DFT results

SOGGA predicts that lead selenide (PbSe2) [I4/mcm, tetragonal] (at 0.5 GPa) (remark: without LO-TO splitting) has a top optical phonon of 264 cm-1.

SCAN+rVV10 gives ordered K0.75Rb0.25Br [Cmmm, orthorhombic] (remark: doubtful: it includes the strain energy of another functional's geometry) an energy of formation of -2.11 eV/atom.

DFT (r2SCAN) predicts that CaLaAsSe [R3m, rhombohedral] has an energy of formation of -2.02 eV/atom.

hybrid DFT (HSE06) gives the Ta-Zr compound Ta2Zr5 [I4/mmm, tetragonal] a density of states within about 0.2 eV of the Fermi level of 1.104 states/eV per atom.

TPSS gives gold boride (AuB) [I4/mmm, tetragonal] a density of states within about 0.2 eV of the Fermi level of 0.262 states/eV per atom and a mean Fermi velocity of 10.19 10⁵ m/s.

DFT (PBEsol) predicts that MgCN2 [R-3m, rhombohedral] ((0001) in-plane biaxial strain of -1%) (remark: without LO-TO splitting) has a top optical phonon of 2156 cm-1.

DFT (LDA) gives KAgRbIrH6 [F-43m, cubic] a calculated smallest direct gap of 2.747 eV.

optB86b-vdW predicts that La2LuScO6 [P21/c] has a calculated smallest direct gap of 4.011 eV.

DFT (r2SCAN) gives B20 RuSi (biaxially strained by -3% in the (111) plane, cell otherwise fixed) a calculated band gap of 0.25 eV. In experiments on unstrained RuSi (P213), the band gap is 0.31 eV (activated resistivity).

hybrid DFT (HSE06) predicts that silver cadmium aluminum telluride (AgCd2AlTe4) [I-42m, tetragonal] (at 1.5 GPa) has a lowest optical phonon at the zone centre (negative if imaginary) of 32.11 cm⁻¹.

DFT (PBEsol) gives CaRhAlSi2 [I-4m2] a volume of 16.6 Å³/atom.

rVV10 predicts that rock-salt ZnO [Fm-3m, cubic] has a highest zone-centre vibration of the computed cell of 454.3 cm⁻¹.

DFT (r2SCAN) predicts that Co4ZrTaSi4 [Cmmm] (+1.6% biaxial strain in the (001) plane) (remark: without LO-TO splitting) has a top optical phonon of 518 cm-1.

DFT (r2SCAN) gives GeSnO4 [Cmmm] an elastic Debye temperature of 638.8 K.

DFT (r2SCAN) predicts that In4N2PSb [P3m1, trigonal] has a calculated band gap of 0.00 eV.

DFT (PBEsol) predicts that ordered CdS0.5Te0.5 [Cm, monoclinic] has a density of 6.660 g/cm³, a mean distance to the nearest neighbour of 2.689 Å, a lattice constant a of 7.332 Å, a lattice constant b of 3.916 Å, a lattice constant c of 7.262 Å and a β of the conventional cell of 113.1 °.

PET-MAD-S 1.6 (machine-learned potential) gives the La-Au-Ga-Al compound LaAuGa2Al4 [P4/mmm, tetragonal] a lowest optical phonon at the zone centre (negative if imaginary) of 72.19 cm⁻¹.

hybrid DFT (HSE06) predicts that lanthanum yttrium gallium silicide (LaYGa2Si2) [P-3m1, trigonal] has a calculated band gap of 0.00 eV.

DFT (LDA) gives magnesium zinc tin oxide (MgZnSn2O6) [R3, rhombohedral] a calculated band gap of 2.09 eV.

DFT (PBEsol) predicts that ordered Ti0.5Zr1.5Pd [P4mm, tetragonal] has a density of states within about 0.4 eV of the Fermi level of 0.777 states/eV per atom and a highest zone-centre vibration of the computed cell of 264.2 cm⁻¹.

DFT (LDA) predicts that HgZn5S3Se3 [P3m1, trigonal] has an energy of formation of -0.67 eV/atom.

HISS+SOC gives the Nb-Pt-Cu compound NbPt2Cu [Pmmm, orthorhombic] (constrained to the WPt2Cu lattice) a calculated band gap of 0.00 eV.

DFT (r2SCAN) gives LuSbO4 [Cmmm] an elastic Debye temperature of 481.0 K.

HISS gives the Ni-Ag-In compound NiAgIn4 [P4/mmm, tetragonal] (at 3 GPa) a density of states within about 0.2 eV of the Fermi level of 0.256 states/eV per atom.

r2SCAN+SOC predicts that Ti3C2Sn MAX phase [P63/mmc, hexagonal] has a volume of 13.3 Å³/atom.

DFT (PBEsol) gives Zn2GeO4 [Cmmm, orthorhombic] a lowest optical phonon at the zone centre (negative if imaginary) of 70.86 cm⁻¹.

DFT (PBEsol) gives the W-Ag-Rh compound W2AgRh [Pmm2, orthorhombic] a Poisson's ratio (Hill average) of 0.322, a longitudinal speed of sound in a polycrystal of 5.104 km/s, a transverse speed of sound in a polycrystal of 2.617 km/s and an elastic Debye temperature of 353.4 K.

hybrid DFT (HSE06) predicts that magnesium zinc sulfide (MgZn2S3) [I-4m2, tetragonal] (at 2 GPa) has a calculated band gap of 3.80 eV.

DFT (r2SCAN) predicts that silver zinc aluminum sulfide (AgZnAlS3) [Cm, monoclinic] (constrained to the AgZnGaS3 lattice) has a lowest optical phonon at the zone centre (negative if imaginary) of 49.51 cm⁻¹.

DD-r2SCANH predicts that vanadium fluoride (VF5) [Cc, monoclinic] (at 2 GPa) has a calculated band gap of 7.97 eV.

SevenNet-l3i5 (machine-learned potential) gives LuScCu2O2Te2 [P4mm, tetragonal] (remark: without LO-TO splitting) a top optical phonon of 480 cm-1.

SevenNet-l3i5 (machine-learned potential) predicts that barium calcium gallium oxide (BaCa5Ga2O2) [I4/mmm, tetragonal] has an elastic Debye temperature of 302.1 K.